According to PBE, Fe2CoNiB2 [Cm] has a net magnetic moment of 0.86 μB/atom.
At the PBEsol level, Lu3Mn3Ga2Si [P-6] (-2% equibiaxial strain in (0001)) shows a lattice constant a of 6.539 Å, a lattice constant c of 4.109 Å, a density of 9.356 g/cm³, a mean distance to the nearest neighbour of 2.641 Å, a shortest distance from Lu to its first shell of neighbours of 2.813 Å and a longest distance from Lu to its first shell of neighbours of 3.392 Å.
At the PBEsol level, IrCo3 [Cmmm] (-3% equibiaxial strain in (001)) shows a volume of 11.0 Å³/atom.
According to PBE, BiFe2SbO6 [Cm] has a density of 6.199 g/cm³, a mean distance to the nearest neighbour of 1.963 Å, a lattice constant a of 5.418 Å, a lattice constant b of 5.380 Å, a lattice constant c of 9.937 Å and a β of the conventional cell of 95.26 °.
At the PBEsol level, TiTaCo8Cu2 [R3m] (ε_[0001] = -1%, uniaxial) (remark: doubtful) shows a net magnetic moment of 0.50 μB/atom.
At the PBE level, ordered Ga0.75Al0.25N [R-3m] (-0.75% equibiaxial strain in (0001)) shows a hole mass (harmonic mean over directions) of 0.724 m_e, an energy relative to the unstrained cell of 2.259 meV/atom and a mean in-plane stress, positive in tension of -4.461 GPa.
According to PET-OMat-S (machine-learned potential), HfCrN2 [P3m1] has a shear modulus (Hill average) of 47.58 GPa, a Young's modulus (Hill average) of 127.3 GPa, an elastic constant C11 of 219.5 GPa, an elastic constant C12 of 92.97 GPa, an elastic constant C13 of 107.0 GPa and an elastic constant C33 of 145.6 GPa.
At the r2SCAN level, HgP2 [P2_1/c] shows a mean distance from the Hg site to its 4 nearest neighbours of 2.575 Å.
According to PBE0@PBE, ZrSn2N4 [P2_1/m] (P = 5 GPa) has a theoretical band gap of 2.95 eV.
At the LDA level, V2O5 (vanadium pentoxide) [Pmmn] (ε_[100] = +2%, uniaxial) shows a lattice constant a of 3.597 Å, a lattice constant b of 11.52 Å, a lattice constant c of 3.946 Å, a density of 3.696 g/cm³, a mean distance to the nearest neighbour of 1.696 Å and a shortest distance from O to its first shell of neighbours of 1.592 Å. In experiments on V2O5 (Pmmn), a = 3.545, b = 11.498, c = 4.345 Å (diffraction, on the paper's own axes). In experiments on unstrained V2O5 (orthorhombic, Pmmn), the density is 3.35 g/cm³ (theoretical density).
At the PBE level, RhNiAl2 [P4/mmm] (at 4.5 GPa) shows a theoretical band gap of 0.00 eV.
At the PBE level, Ga3AlAs4 [Pmm2] (-2% biaxial strain in the (100) plane) shows a hole mass (harmonic mean over directions) of 0.110 m_e, an energy relative to the unstrained cell of 8.558 meV/atom and a mean in-plane stress, positive in tension of -2.899 GPa.
According to AM05, La2Pd3IrGe4 [P4mm] has a theoretical band gap of 0.00 eV.
At the GFN1-xTB (tight binding) level, wurtzite silicon carbide (+1.5% equibiaxial strain in (10-10)) shows a volume of 11.6 Å³/atom. In the lab, unstrained SiC (P63mc) shows a volume of 10.34 Å³/atom (diffraction).
According to RPBE, CuSbF4 [Cmmm] (P = 12 GPa) has a volume of 13.9 Å³/atom.
At the vdW-DF-cx level, Ba2ZrPbO6 [P4/mmm] (on the lattice of Ba2ZrTiO6) shows a theoretical band gap of 2.33 eV.